Crystal & Space group & System & Functional & Remark & Result & experiment \\
\hline
NdBi2O4Br & P4/mmm & - & GGA-PBE & - & crystal density 7.83 g/cc & - \\
NdFeN₂ & P3₁21, No. 152 & - & r²SCAN linear response, Monte Carlo & - & Néel temperature from linear-response theory 1663 K & - \\
PtAs₂ & Pa3̄, No. 205 & spin-paired calculation & GGA-PBE & - & crystal density 10.31 g/cc; cohesive energy E_c 4.34 eV per atom & PtAs2 (sperrylite, Pa-3): density 10.6 g/cm³ \\
Ti₃Bi & P4/mmm, No. 123 & - & r²SCAN+rVV10 & - & net magnetization 0.0 μ_B/atom & - \\
MnFe2P & Fm-3m & - & GGA-PBE & - & largest atom-resolved magnetic moment 2.50 μB; net magnetization 1.09 T; Fermi-level spin polarization magnitude 100 %; energy by which FM order is favored over the best competing order 24 meV per magnetic atom & - \\
Cs₂BaSrBi₂ & Pmn2₁, No. 31 & - & HSE06 with spin-orbit coupling & - & difference between the direct and fundamental band gaps (HSE06+SOC) 0.00 eV; SOC-induced band gap narrowing (HSE06) 0.33 eV & - \\
KZnP & P6₃/mmc, No. 194 & - & the Wannier-Mott model (on r²SCAN's masses and permittivity) & - & calculated exciton binding energy E_b accounted for in the optical band gap 0.04 eV & - \\
Ba5CaIn2O2 & I4/mmm & - & r²SCAN+rVV10 & - & E_form -1.4 eV per atom & - \\
RbTlAu₂Br₆ & Cm, No. 8 & spin-paired calculation & r²SCAN+rVV10 & - & shear modulus μ 6 GPa; tensile modulus 17 GPa & - \\
Ti₂O₂N & Pnma, No. 62 & - & GGA-PBE & - & crystal density 5.10 g/cc; ΔE vs. competing phases 194 meV atom⁻¹; cohesive energy E_c 6.74 eV per atom; total DOS at the Fermi energy 0.38 per eV per atom & - \\
K₂Tl₂Al₃F₁₃ & P2₁/m, No. 11 & - & r²SCAN+rVV10 & - & mean atomic volume 15 Å3/atom & - \\
MgGa2S4 & P-3m1 & - & r²SCAN & - & r2SCAN-calculated ε_inf 5.18 & - \\
ZnAlO(PO4) & C2/m & - & r²SCAN & - & crystal density 3.70 g/cc; cohesive energy E_c 5.37 eV per atom & - \\
Pb₂MgF₆ & I4/mmm, No. 139 & - & HSE & - & calculated band gap 6.1 eV & - \\
CoFeSe₄ & P2₁/c, No. 14 & - & r²SCAN & - & net magnetization 0.2 μ_B/atom & - \\
Co₂Al₃F₁₅ & P2, No. 3 & - & r²SCAN+U & - & mean atomic volume 12 Å3/atom & - \\
Rb2PtTe2 & Immm & - & r²SCAN & - & net magnetization 0.0 μ_B/atom & - \\
Eu(OH)Br & R3m, No. 160 & - & r²SCAN+rVV10 & - & net magnetization 1.8 μ_B/atom & - \\
NiMnN₂ & R3̄m, No. 166 & - & r²SCAN & - & net magnetization 0.0 μ_B/atom & - \\
ErBr₃ & R3̄, No. 148 & - & optB86b-vdW & - & crystal density 5.08 g/cc; ΔE vs. competing phases -245 meV atom⁻¹ & density 4.93 g/cm³ (FeCl3 type) \\
PrAuBi₂ & P4/nmm, No. 129 & - & r²SCAN+rVV10 & 4f levels left out & calculated band gap 0.0 eV & - \\
PbSbO₂I & C2/m, No. 12 & - & HSE & - & calculated band gap 2.4 eV & PbSbO2I (alloy, I4/mmm): band gap 2.48 eV (UV/Vis diffuse reflectance) \\
LaCuS₂ & Pa3̄, No. 205 & - & r²SCAN & - & net magnetization 0.0 μ_B/atom & - \\
scheelite-type YAsO4 & I41/a & - & r²SCAN & - & calculated band gap 4.9 eV & - \\
VI₃ & Cmcm, No. 63 & - & r²SCAN+rVV10 & - & mean atomic volume 36 Å3/atom & - \\
CdNiF₅ & C2/c, No. 15 & - & r²SCAN+U & - & crystal density 4.77 g/cc & - \\
LiAl₂SbO₆ & Pmn2₁, No. 31 & - & r²SCAN & - & mean atomic volume 10 Å3/atom & - \\
Z-phase CrTaN & P4/nmm & - & r²SCAN & - & E_form -0.8 eV per atom & - \\
K₂Te₂ & P6̄2m, No. 189 & - & r²SCAN+rVV10 & - & shear modulus μ 8 GPa; tensile modulus 20 GPa & - \\
RbGa3 & I-4m2 & - & r²SCAN & - & crystal density 4.95 g/cc; ΔE vs. competing phases -49 meV atom⁻¹; cohesive energy E_c 2.54 eV per atom & - \\
Mn₂TiRuO₆ & R3, No. 146 & - & r²SCAN+U & - & crystal density 5.40 g/cc & - \\
CoO(OH) & R3m, No. 160 & - & r²SCAN+U+rVV10 & - & crystal density 5.01 g/cc; ΔE vs. competing phases -26 meV atom⁻¹ & CoO(OH) (R-3m): density 4.72 g/cm³ \\